First-principles data

formula & symmetry & case & observed & method & remark & result \\
\hline
ferroelectric orthorhombic hafnium oxide & - & - & HfO2 (monoclinic, P21/c): smallest direct gap 5.61 eV (powder, 300 K, diffuse reflectance) & HSE06 & - & calculated smallest direct gap 6.164 eV \\
AlB$_{3}$N$_{4}$ & - & two-dimensional (2D) nanosheet & - & MACE-MPA-0 (machine-learned potential) & doubtful: the cell and its end members may not have kept one structure & energy of mixing from BN and AlN as such sheets 200.8 meV/atom \\
C14 Mg$_{2}$Y & - & - & - & PBEsol & - & density of states within about 0.4 eV of the Fermi level 1.106 states/eV per atom \\
ZrTiSi$_{2}$ & #31 & $\mathrm{Hf_{Ti}}$, 1 out of 8 & - & PBE & - & density of states within about 0.4 eV of the Fermi level 0.376 states/eV per atom \\